Simulation summary

orthorhombic Cu₂HgSiTe₄ (space group Aem2) by PET-OMat-S+D3(BJ) (machine-learned potential) => E_f 0.0 eV/atom
SnSi7 (space group P-43m), +1% biaxial strain in the (001) plane, other dimensions held by DFT (PBE) (remark: without LO-TO splitting) => highest phonon wavenumber at q = 0 (without LO–TO splitting) 460 cm⁻¹
cubic magnesium indate (MgIn₂O₄) (space group Fd-3m), cell parameters taken from CdIn₂O₄ by DFT (LDA) (remark: without LO-TO splitting) => highest phonon wavenumber at q = 0 (without LO–TO splitting) 530 cm⁻¹
orthorhombic strontium barium titanium oxide (SrBaTi₂O₆) (space group Amm2) by DFT (r2SCAN) (remark: doubtful) => average nearest-neighbor distance 2.061 angstrom
ScIn2GaN4 (space group P3m1), +2.4% biaxial strain in the (0001) plane, other dimensions held by GLLB-SC => electron effective mass m* 0.16 m_e
inverse spinel magnesium gallium oxide (space group Imma), under uniaxial strain of +0.75% in the [001] direction by DFT (PBEsol) => ΔE vs. the undeformed cell 0.276 meV/atom, uniaxial normal stress (compression negative) 1.316 GPa
tetragonal cadmium mercury bromide (CdHgBr₄) (space group P-4m2), biaxial ε∥ = +0.75%, (001) plane by DFT (LDA) => ΔE vs. the undeformed cell 0.161 meV/atom, mean in-plane stress (negative in compression) 0.126 GPa
cubic intermetallic TaZn₃ (space group Pm-3m) by DFT (PBEsol) (remark: without LO-TO splitting) => highest phonon wavenumber at q = 0 (without LO–TO splitting) 222 cm⁻¹
orthorhombic plumbous oxide (PbO) (space group Cmc2₁), cell parameters taken from SnO by rev-vdW-DF2 => mh* (harmonic average over directions) 1.493 m_e
InCd3 (space group Pm-3m), on the lattice of NbCd3 by DFT (PBE) => compression modulus 101 GPa
orthorhombic chromic anhydride (CrO₃) (space group Ama2) by hybrid DFT (HSE06) => calculated band gap Eg 3.4 eV [experiment: optical gap 2.0 eV (crystalline)]
B1 barium monosulfide, under uniaxial strain of +1% in the [110] direction by DFT (PBEsol) => ΔE vs. the undeformed cell 0.464 meV/atom, uniaxial normal stress (compression negative) 0.560 GPa
tetragonal cobalt platinum nickel silicide (Co₃PtNiSi₅) (space group P4mm) by DFT (r2SCAN) => density of electronic states g(E) within roughly 0.2 eV on either side of the Fermi level 0.285 states/eV per atom, DOS spin polarization near EF -20.00 %, largest on-site spin moment 0.960 Bohr magnetons
SrScFe2O5 (space group Pmma) by PBE+U => E_f -2.5 eV/atom
L12 CuNi₃, 2 GPa by DFT (r2SCAN) => calculated band gap Eg 0.0 eV
KAg3Se2 (space group C2/m), +3% biaxial strain in the (010) plane by PET-OMAD-S (machine-learned potential) => ΔE vs. the undeformed cell 6.695 meV/atom, mean in-plane stress (negative in compression) 1.469 GPa
VOCl, sheet, -1% biaxial strain in its plane by hybrid DFT (HSE06) (remark: doubtful: this k-mesh is coarse for a metal) => ionization potential (IP) 7.1 eV
Ge4SSe3 (space group P4/mmm) by revTPSS => E_f -0.2 eV/atom
monoclinic hafnium zirconium titanium oxide (HfZr₂TiO₈) (space group Cm), under uniaxial strain of +1.5% in the [100] direction by PET-OMat-S+D3(BJ) (machine-learned potential) => ΔE vs. the undeformed cell 0.928 meV/atom, uniaxial normal stress (compression negative) 1.485 GPa
tetragonal PbSiGe₂ (space group P-4m2), cell parameters taken from SnSiGe₂ by DFT (PBEsol) => compression modulus 70 GPa
trigonal rubidium gold selenide (RbAu₃Se₂) (space group P-3m1) by DFT (r2SCAN) => C33 16.01 GPa, C44 10.18 GPa, Poisson's ratio (Hill) 0.324, longitudinal wave speed cL in a polycrystal 1.709 km/s, speed of sound (shear waves, polycrystal) 0.873 km/s, Debye temperature from elastic constants 93.90 K
cubic caesium lead bromide, under +5.4% shear between [110] and [001] by PBE+D3 (remark: without LO-TO splitting) => highest phonon wavenumber at q = 0 (without LO–TO splitting) 100 cm⁻¹
MnP-type nickel monogermanide, under uniaxial strain of -0.75% in the [100] direction by DFT (PBE) => V/N 14 Å^3/atom [experiment: unstrained NiGe (Pnma): volume 13.40 Å³/atom (diffraction)]
W2SeS3, sheet by r2SCAN+rVV10 (remark: doubtful) => ionization potential (IP) 5.5 eV